| Formula | Space group | System | Functional | Remark | Result | observed |
|---|---|---|---|---|---|---|
| AlIrRh | #156 | - | MACE-MPA-0 (machine-learned potential) | - | average volume per atom 14.1 Å³/atom | - |
| ordered Hf0.5Zr0.5I4 | #3 | - | HSE06@PBE | - | computed lowest direct bandgap 2.917 eV | - |
| Sc2Nb2AuCu | Cm | - | GGA-PBE | doubtful: it includes the strain energy of another functional's geometry | enthalpy of formation -0.14 eV per atom | - |
| Cu | Fm-3m | - | GFN1-xTB (tight binding) | - | average volume per atom 14.0 Å³/atom | volume = 11.50 Å³/atom (diffraction) |
| wurtzite BeSe | #186 | - | GFN1-xTB (tight binding) | - | Voigt–Reuss–Hill shear modulus 69.36 GPa; Hill Young's modulus EH 165.1 GPa; C11 187.9 GPa; C12 48.64 GPa; C13 26.42 GPa; C33 219.8 GPa | - |
| Ba6ZrSnO2 | P4/mmm | - | LDA | - | ρ_calc 5.749 g/cm3; mean NN distance 2.891 Å; lattice constant a 5.337 Å; lattice parameter c 10.81 Å; ⟨d⟩ from the Zr site to its 12 NNs 3.803 Å | - |
| brizziite (NaO3Sb) | - | -1.2% (0001) biaxial strain | PET-OMAD-S (machine-learned potential) | without LO-TO splitting | highest Γ-point phonon frequency 633 cm^-1 | - |
| ZrTaV2N4 | R-3m | - | GGA-PBEsol | - | mean density of states in a window of roughly ±0.2 eV centred on EF 0.572 states/eV per atom | - |